DFT results

| Compound | Symmetry | System | Theory | Remark | Result | experimental value |
|---|---|---|---|---|---|---|
| PtS$_{2}$ | P-3m1 | - | GFN1-xTB (tight binding) | - | cell volume per atom 16.1 Å³/atom | volume 18.26 Å³/atom (diffraction) |
| Ge3Si3N8 | R3 | - | GGA-PBEsol | without LO-TO splitting | highest phonon wavenumber at q = 0 (without LO–TO splitting) 902 cm-1 | - |
| ZnAl | Cmmm | - | DFT-LDA | - | ΔH$_{f}$ 0.09 eV per atom | - |
| PbSi$_{5}$C$_{5}$Sn | Cm | - | GGA-PBEsol | - | average Pb-site bond length (4 nearest neighbors) 2.506 angstrom | - |
| Ti$_{3}$VO$_{8}$ | Cmmm | started as Cmmm (form 1) | GGA-PBEsol | doubtful | electronic DOS in a window of about ±0.4 eV centered on the Fermi energy 0.289 states/eV per atom; spin polarization near E$_{F}$ 83.58 % | - |
| Ba4GeBr4 | P-43m | - | PET-OMat-S (machine-learned potential) | - | lowest optical phonon frequency at Γ (imaginary shown as negative) 34.65 cm-1 | - |
| PbBrI | P3m1 | - | rev-vdW-DF2 | - | lattice parameter along the a axis 4.494 angstrom; cell length c 6.640 angstrom; ρ 5.919 g cm⁻³; mean nearest-neighbour (NN) spacing 3.127 angstrom | - |
| FeCoPdNi | Pmmm | -3% uniaxial strain along [100] | EAM (force field) | - | cell volume per atom 12.3 Å³/atom | - |
| ordered Sb$_{2}$S$_{1.5}$Se$_{1.5}$ | P2/m | - | PET-OMAD-S+D3(BJ) (machine-learned potential) | - | cell volume per atom 24.0 Å³/atom | - |
| ordered Hg$_{0.5}$Zn$_{0.5}$S | P3m1 | -2.4% biaxial strain in the (0001) plane | GGA-PBEsol | - | energy difference ΔE with respect to the unstrained lattice 8.933 meV per atom; average in-plane stress (tensile positive) -2.631 GPa | - |
| ordered GeS$_{1.5}$Se$_{0.5}$ | Imm2 | - | MACE-MPA-0 (machine-learned potential) | - | lowest optical phonon frequency at Γ (imaginary shown as negative) 77.14 cm-1 | - |
| WMo$_{2}$S$_{4}$TeSe | - | two-dimensional structure | revPBE | doubtful | ionization potential 5.10 eV | - |
| Y$_{2}$AlSi$_{2}$ | Immm | +1.5% uniaxial strain along [010] | PET-OMAD-S (machine-learned potential) | - | cell volume per atom 20.0 Å³/atom | unstrained Y2AlSi2 (Immm): volume 20.17 Å³/atom (diffraction) |
| In2Ga2SbBi3 | Pm | - | MACE-MPA-0 (machine-learned potential) | without LO-TO splitting | highest phonon wavenumber at q = 0 (without LO–TO splitting) 130 cm-1 | - |
| Mg3Ag2S4 | P-43m | - | PBE+D3(BJ) | - | compression modulus 54 GPa | - |
| zinc-blende FeN | F-43m | +0.8% uniaxial strain along [110] | PET-OMat-S (machine-learned potential) | - | lowest optical phonon frequency at Γ (imaginary shown as negative) 604.7 cm-1 | - |